{"compound": "TiAl2", "space_group": "P-3m1", "method": "GGA-PBEsol", "remark": "without LO-TO splitting", "highest Γ-point phonon frequency [cm⁻¹]": 299}
{"compound": "GaBP2", "space_group": "P-4m2", "method": "DFT-LDA", "remark": "without LO-TO splitting", "highest Γ-point phonon frequency [cm⁻¹]": 680}
{"compound": "HfRuPdSi2", "space_group": "I-4m2", "method": "GGA-PBEsol", "remark": "without LO-TO splitting", "highest Γ-point phonon frequency [cm⁻¹]": 559}
{"compound": "InGa2AlAs4", "space_group": "I-42m", "method": "GGA-PBEsol", "remark": "without LO-TO splitting", "highest Γ-point phonon frequency [cm⁻¹]": 362}
{"compound": "cubic zinc(II) selenide", "system": "3 GPa", "method": "PET-OMAD-S (machine-learned potential)", "remark": "without LO-TO splitting", "highest Γ-point phonon frequency [cm⁻¹]": 224, "measured": "ZnSe (zincblende, F-43m) at ambient pressure: highest zone-centre phonon = 207 cm⁻¹ (Raman scattering)"}
{"compound": "gray antimony (Sb)", "method": "GGA-PBE", "remark": "without LO-TO splitting", "highest Γ-point phonon frequency [cm⁻¹]": 149, "measured": "highest zone-centre phonon = 149.8 cm⁻¹ (A7 (Sb-I), 300 K, Raman spectroscopy)"}
{"compound": "Sc2Fe", "space_group": "I4/mcm", "method": "PET-OMAD-S (machine-learned potential)", "remark": "without LO-TO splitting", "highest Γ-point phonon frequency [cm⁻¹]": 255}
{"compound": "TaRu2Al", "space_group": "P4/mmm", "method": "r²SCAN", "remark": "without LO-TO splitting", "highest Γ-point phonon frequency [cm⁻¹]": 326}
{"compound": "InAl2NAs2", "space_group": "I-4m2", "method": "PET-OMAD-S (machine-learned potential)", "remark": "without LO-TO splitting", "highest Γ-point phonon frequency [cm⁻¹]": 438}
{"compound": "ZrPtGe", "space_group": "F-43m", "system": "ε_[110] = -1%, uniaxial", "method": "SevenNet-l3i5 (machine-learned potential)", "remark": "without LO-TO splitting", "highest Γ-point phonon frequency [cm⁻¹]": 190}
{"compound": "KNaTe", "space_group": "P4/nmm", "method": "DFT-LDA", "remark": "without LO-TO splitting", "highest Γ-point phonon frequency [cm⁻¹]": 194}
{"compound": "HfZr2AlN4", "space_group": "I-4m2", "method": "SevenNet-l3i5 (machine-learned potential)", "remark": "without LO-TO splitting", "highest Γ-point phonon frequency [cm⁻¹]": 566}
{"compound": "Nb2TiC3", "space_group": "P-3m1", "method": "GGA-PBEsol", "remark": "without LO-TO splitting", "highest Γ-point phonon frequency [cm⁻¹]": 643}
{"compound": "TaNbMo2", "space_group": "P2/m", "method": "GGA-PBEsol", "remark": "without LO-TO splitting", "highest Γ-point phonon frequency [cm⁻¹]": 242}
{"compound": "ordered PdGe0.5Si0.5", "space_group": "P4/mmm", "method": "GGA-PBEsol", "remark": "without LO-TO splitting", "highest Γ-point phonon frequency [cm⁻¹]": 303}
{"compound": "CsLaS2", "space_group": "R-3m", "method": "GGA-PBEsol", "remark": "without LO-TO splitting", "highest Γ-point phonon frequency [cm⁻¹]": 239}
{"compound": "TaMo2", "space_group": "I4/mmm", "method": "PET-MAD-S 1.6 (machine-learned potential)", "remark": "without LO-TO splitting", "highest Γ-point phonon frequency [cm⁻¹]": 245}
{"compound": "NbRuSb", "space_group": "F-43m", "system": "at the lattice parameters of NbFeSb", "method": "DFT-LDA", "remark": "without LO-TO splitting", "highest Γ-point phonon frequency [cm⁻¹]": 297}
{"compound": "HfVN2", "space_group": "R3m", "method": "GGA-PBEsol", "remark": "without LO-TO splitting", "highest Γ-point phonon frequency [cm⁻¹]": 541}
{"compound": "LuYO3", "space_group": "P3m1", "method": "PET-OMAD-S (machine-learned potential)", "remark": "without LO-TO splitting", "highest Γ-point phonon frequency [cm⁻¹]": 486}
{"compound": "TaRuCo2", "space_group": "P4/mmm", "method": "SevenNet-l3i5 (machine-learned potential)", "remark": "without LO-TO splitting", "highest Γ-point phonon frequency [cm⁻¹]": 222}
{"compound": "rhombohedral barium titanium oxide", "method": "GGA-PBEsol", "remark": "without LO-TO splitting", "highest Γ-point phonon frequency [cm⁻¹]": 512, "measured": "highest zone-centre phonon = 522 cm⁻¹ (single crystal, Raman scattering)"}
{"compound": "calcium monoselenide", "space_group": "Fm-3m", "system": "at the lattice parameters of PbSe", "method": "PET-OMat-S (machine-learned potential)", "remark": "without LO-TO splitting", "highest Γ-point phonon frequency [cm⁻¹]": 121, "measured": "unstrained CaSe (Fm-3m): highest zone-centre phonon = 168 cm⁻¹ (single crystal, infrared reflection)"}
{"compound": "hcp Re", "space_group": "P63/mmc", "method": "PET-OMAD-S (machine-learned potential)", "remark": "without LO-TO splitting", "highest Γ-point phonon frequency [cm⁻¹]": 147}
{"compound": "TiNb2CN2", "space_group": "P-6m2", "method": "SevenNet-0 (machine-learned potential)", "remark": "without LO-TO splitting", "highest Γ-point phonon frequency [cm⁻¹]": 636}
{"compound": "WTiC", "space_group": "I-4m2", "method": "r²SCAN", "remark": "without LO-TO splitting", "highest Γ-point phonon frequency [cm⁻¹]": 797}
{"compound": "rock-salt calcium sulphide", "space_group": "Fm-3m", "system": "(111) in-plane biaxial strain of +0.8%", "method": "GGA-PBEsol", "remark": "without LO-TO splitting", "highest Γ-point phonon frequency [cm⁻¹]": 226, "measured": "unstrained CaS (Fm-3m): highest zone-centre phonon = 229 cm⁻¹ (single crystal, infrared reflection)"}
{"compound": "AuCu3-type ScGa3", "system": "(111) in-plane biaxial strain of -2.25%", "method": "GGA-PBEsol", "remark": "without LO-TO splitting", "highest Γ-point phonon frequency [cm⁻¹]": 278}
{"compound": "CdPbSnSe3", "space_group": "P3m1", "method": "GGA-PBEsol", "remark": "without LO-TO splitting", "highest Γ-point phonon frequency [cm⁻¹]": 157}
{"compound": "Hf2TaC2N", "space_group": "P3m1", "method": "PET-OMAD-S (machine-learned potential)", "remark": "without LO-TO splitting", "highest Γ-point phonon frequency [cm⁻¹]": 644}
{"compound": "TiCuAl2", "space_group": "P-6m2", "method": "PET-MAD-S 1.6 (machine-learned potential)", "remark": "without LO-TO splitting", "highest Γ-point phonon frequency [cm⁻¹]": 330}
{"compound": "rock-salt niobium(IV) carbide", "system": "ε_[110] = +2.4%, uniaxial", "method": "MEAM (force field)", "remark": "without LO-TO splitting", "highest Γ-point phonon frequency [cm⁻¹]": 549, "measured": "unstrained NbC (Fm-3m): zone-centre TO phonon = 567 cm⁻¹ (zone-centre optical mode, TO and LO not distinguished)"}